When Mg7Mn intermetallic (Im-3m) is calculated with r²SCAN, the maximum on-site magnetic moment is 4.25 μ_B, the net magnetization is 0.27 T and the absolute spin polarisation at the Fermi level is 16 %.

When NiMnSe2 (nickel manganese selenide) (R-3m) is calculated with r²SCAN, the maximum on-site magnetic moment is 4.26 μ_B, the net magnetization is 0.49 T, the absolute spin polarisation at the Fermi level is 99 % and the energy gain of the FM state over the most stable alternative spin configuration is 8 meV per magnetic atom.

We ran GGA-PBE on Heusler Rh2MnGe (Fm-3m) and found that its maximum on-site magnetic moment is 3.67 μ_B, its net magnetization is 0.99 T, its absolute spin polarisation at the Fermi level is 25 % and its energy gain of the FM state over the most stable alternative spin configuration is 62 meV per magnetic atom. In the lab, it shows a saturation moment per atom of 1.07 μB (L2_1).

When Fr2AuBr5 (francium gold bromide) (P4/mmm) is calculated with r²SCAN (remark: the magnetic order is undecided), the maximum on-site magnetic moment is 0.13 μ_B, the net magnetization is 0.00 T, the absolute spin polarisation at the Fermi level is 0.0 % and the energy gain of the FM state over the most stable alternative spin configuration is -4 meV per magnetic atom.

When Li6NiN3 (lithium nickel nitride) (Cm) is calculated with r²SCAN, the maximum on-site magnetic moment is 0.44 μ_B, the net magnetization is 0.00 T and the energy gain of the FM state over the most stable alternative spin configuration is -57 meV per magnetic atom.

We ran r²SCAN on TlCoO2 (thallium cobalt oxide) (R32) and found that its maximum on-site magnetic moment is 2.59 μ_B, its net magnetization is 0.00 T and its energy gain of the FM state over the most stable alternative spin configuration is -189 meV per magnetic atom.

When CuCoSCl (I212121) is calculated with r²SCAN, the maximum on-site magnetic moment is 2.25 μ_B, the net magnetization is 0.00 T and the energy gain of the FM state over the most stable alternative spin configuration is -66 meV per magnetic atom.

When K2PdRhF6 (potassium palladium rhodium fluoride) (I4/m) is calculated with r²SCAN (remark: the magnetic order is undecided), the maximum on-site magnetic moment is 0.76 μ_B, the net magnetization is 0.08 T and the energy gain of the FM state over the most stable alternative spin configuration is 0.0 meV per magnetic atom.

We ran r²SCAN on MnMo2O7 (manganese molybdenum oxide) (R-3) and found that its maximum on-site magnetic moment is 4.08 μ_B, its net magnetization is 0.00 T and its energy gain of the FM state over the most stable alternative spin configuration is -10 meV per magnetic atom.

When Co2TcO4 (cobalt technetium oxide) (Imma) is calculated with r2SCAN+U, the maximum on-site magnetic moment is 2.61 μ_B, the net magnetization is 0.45 T and the energy gain of the FM state over the most stable alternative spin configuration is -75 meV per magnetic atom.

We ran r2SCAN+rVV10 on NaGd(SO4)2·H2O (P3221) (remark: the magnetic order is undecided) and found that its maximum on-site magnetic moment is 6.90 μ_B and its net magnetization is 0.48 T.

When FeO (iron(II) oxide) (C2/c) is calculated with r2SCAN+U, the maximum on-site magnetic moment is 3.40 μ_B, the net magnetization is 0.00 T and the energy gain of the FM state over the most stable alternative spin configuration is -53 meV per magnetic atom. In the lab, FeO (Fm-3m) shows an ordered moment of 4.03 μB (for Fe, for the composition Fe₀.₉₉O, at 8 K, by neutron diffraction, on a powder).

When CdI2-type vanadium diiodide is calculated with r2SCAN+U+rVV10, the maximum on-site magnetic moment is 2.69 μ_B, the net magnetization is 0.00 T and the energy gain of the FM state over the most stable alternative spin configuration is -1 meV per magnetic atom.

When Ag2MnI4 (silver manganese iodide) (I-42m) is calculated with r2SCAN+U, the maximum on-site magnetic moment is 4.54 μ_B, the net magnetization is 0.00 T and the energy gain of the FM state over the most stable alternative spin configuration is -1 meV per magnetic atom.

We ran r2SCAN+rVV10 on ZnAl4TcSe8 (zinc aluminum technetium selenide) (P-4) and found that its maximum on-site magnetic moment is 3.29 μ_B, its net magnetization is 0.00 T and its energy gain of the FM state over the most stable alternative spin configuration is -36 meV per magnetic atom.

We ran r²SCAN on FeCo3Al2 intermetallic (P-3m1) and found that its maximum on-site magnetic moment is 2.90 μ_B, its net magnetization is 0.88 T, its absolute spin polarisation at the Fermi level is 28 % and its energy gain of the FM state over the most stable alternative spin configuration is 59 meV per magnetic atom.

We ran r2SCAN+rVV10 on Fe3Ru2F15 (iron ruthenium fluoride) (P-1) and found that its maximum on-site magnetic moment is 3.98 μ_B, its net magnetization is 0.35 T, its absolute spin polarisation at the Fermi level is 100 % and its energy gain of the FM state over the most stable alternative spin configuration is -62 meV per magnetic atom.

When Gd3Ni2 (C2/m) is calculated with r²SCAN, the maximum on-site magnetic moment is 7.25 μ_B, the net magnetization is 2.33 T, the absolute spin polarisation at the Fermi level is 15 % and the energy gain of the FM state over the most stable alternative spin configuration is 11 meV per magnetic atom. Measurements on Gd3Ni2 (C2/m) find a net moment of 4.2 μB/atom (at 5 K, by magnetisation, on a polycrystal).

When HfMnIr2 intermetallic (Pmmm) is calculated with r²SCAN, the maximum on-site magnetic moment is 3.98 μ_B, the net magnetization is 0.00 T, the absolute spin polarisation at the Fermi level is 0.0 % and the energy gain of the FM state over the most stable alternative spin configuration is -21 meV per magnetic atom.

When Li2AgCuF6 (R-3) is calculated with HSE, the maximum on-site magnetic moment is 1.26 μ_B, the net magnetization is 0.00 T and the energy gain of the FM state over the most stable alternative spin configuration is -3 meV per magnetic atom.

We ran r²SCAN on Ho5Ni3Be intermetallic (C2/m) (remark: 4f moments left out) and found that its maximum on-site magnetic moment is 0.08 μ_B, its net magnetization is 0.03 T, its absolute spin polarisation at the Fermi level is 1 % and its energy gain of the FM state over the most stable alternative spin configuration is 10 meV per magnetic atom.

We ran r²SCAN on LuCoSi (Pnma) and found that its maximum on-site magnetic moment is 0.84 μ_B, its net magnetization is 0.00 T, its absolute spin polarisation at the Fermi level is 0.0 % and its energy gain of the FM state over the most stable alternative spin configuration is -19 meV per magnetic atom.

When NaNi2TeO6 (C2) is calculated with r2SCAN+rVV10, the maximum on-site magnetic moment is 1.63 μ_B, the net magnetization is 0.00 T and the energy gain of the FM state over the most stable alternative spin configuration is -3 meV per magnetic atom.

We ran r2SCAN+U on Bi3Ga3Cr2O12 (bismuth gallium chromium oxide) (Ia-3d) and found that its maximum on-site magnetic moment is 2.46 μ_B, its net magnetization is 0.00 T and its energy gain of the FM state over the most stable alternative spin configuration is -2 meV per magnetic atom.